1. Ba₂ZrSnO₆ in P4/mmm, ε_biax = +1.5% in the (100) plane: PBEsol calculated lowest direct bandgap 2.263 eV [measured: unstrained BaZr0.5Sn0.5O3 (alloy, Pm-3m): band gap 4.2 eV (UV-vis diffuse reflectance at room temperature)]
2. zinc blende HgO: SevenNet-0+D3(BJ) (machine-learned potential) (remark: doubtful: the cell is unstable against strain in DFT) Voigt–Reuss–Hill shear modulus 7.49 GPa, Hill-averaged Young's modulus 21.86 GPa, C11 95.69 GPa, C12 88.72 GPa, C44 12.42 GPa
3. In₄NP₃ in R3m, -1% [11̄00] uniaxial strain: PBE ⟨ε_⊥⟩ 0.304 %
4. Zr₄Al₃ in P6/mmm, ε_biax = -2.4% in the (0001) plane: CHGNet 0.3.0 (machine-learned potential) mean atomic volume 19.4 Å³ per atom
5. Mo₂Pt₄NiSi₅ in Pm, -2% [001] uniaxial strain: PET-OMat-S (machine-learned potential) mean atomic volume 14.8 Å³ per atom
6. TiMoN2 in P-6, +2% uniaxial strain along [11-20]: r2SCAN strain-induced change in total energy 4.610 meV atom⁻¹, σ_uniaxial (tensile > 0) 7.314 GPa
7. tetragonal PbTiO3 in P4mm, +0.75% biaxial strain in the (100) plane: PBEsol mean atomic volume 12.8 Å³ per atom [measured: unstrained PbTiO3 (P4mm): volume 12.62 Å³/atom (298 K, diffraction)]
8. HgGeO₃ in R32, ε_biax = -2% in the (0001) plane: PBEsol (remark: doubtful) density of states within about 0.2 eV of the Fermi energy 0.034 states/eV per atom
9. FeNiB₂ in Imma, ε_biax = +4.5% in the (001) plane: LDA calculated bandgap energy 0.00 eV
10. PdAuSn₂ in P3̄m1, +1.5% [0001] uniaxial strain: PBE mean atomic volume 22.2 Å³ per atom
11. AlB2-type ScB₂: PBE mean atomic volume 10.0 Å³ per atom [measured: volume 10.08 Å³/atom (diffraction)]
12. ScGaN₂ in P4/mmm, ε_biax = +4.5% in the (001) plane: LDA calculated bandgap energy 0.00 eV
13. WMoSe₄ in P6̄m2, ε_biax = -2% in the (0001) plane: GFN1-xTB (tight binding) (remark: doubtful: it relaxed to a cell whose proportions differ from the given one's by over 8%) mean atomic volume 18.7 Å³ per atom
14. zinc blende BaS: LDA ε(0) 6.5 [measured: BaS (Fm-3m): static permittivity 11.3]
15. ScGaAlN₃ in P3m1: LDA hole effective mass (harmonic mean over directions) 0.762 m0
16. W₃AlC₂ in P6₃/mmc: PET-OMAD-S (machine-learned potential) mean atomic volume 12.2 Å³ per atom
17. CsGeI₂Br in P4/mmm: MACE-MPA-0 (machine-learned potential) formation energy -1.07 eV per atom
18. Sc₂HfGeO₇ in Cmc2₁: SevenNet-l3i5+D3(BJ) (machine-learned potential) lowest Γ-point phonon frequency excluding acoustic modes (imaginary reported as negative) -81.05 1/cm
19. Si₂GeSn in P3m1, ε_biax = -1.5% in the (0001) plane: PBE unit-cell parameter a 4.051 Å, length of lattice vector c 6.832 Å, density 4.232 g/cm³, avg. NN distance r_NN 2.468 Å, smallest first-neighbour distance of germanium 2.433 Å, maximum first-shell Ge–neighbour separation r_max 2.465 Å
20. Nb₂CuCo in P4/mmm, -2% [110] uniaxial strain: MACE-MPA-0 (machine-learned potential) strain-induced change in total energy 1.455 meV atom⁻¹, σ_uniaxial (tensile > 0) -1.508 GPa
21. Ti₃VSi₈ in C222, ε_biax = -2% in the (001) plane: PBEsol unit-cell parameter a 7.948 Å, b-axis length 8.277 Å, length of lattice vector c 4.744 Å, density 4.461 g/cm³, avg. NN distance r_NN 2.462 Å, smallest first-neighbour distance of titanium 2.474 Å
22. FeCoPtNi in Pmm2, -1.6% [010] uniaxial strain: r2SCAN magnetic moment per atom 1.49 μB per atom [measured: unstrained Fe0.25Co0.25Ni0.25Pt0.25 (alloy, Fm-3m): saturation moment per atom 1.464 μB (magnetization isotherm at 50 K)]
23. MgLiP in Pnma: MACE-MPA-0 (machine-learned potential) Voigt–Reuss–Hill shear modulus 33.17 GPa, Hill-averaged Young's modulus 83.42 GPa, Poisson's ratio from the Hill-averaged bulk and shear moduli 0.258, longitudinal wave velocity of the polycrystalline aggregate 6.888 km s⁻¹, isotropic aggregate V_S 3.936 km s⁻¹, Debye characteristic temperature from elastic data 515.9 K
24. ZrTi₃Si₄ in Pm: vdW-DF-cx mean atomic volume 15.5 Å³ per atom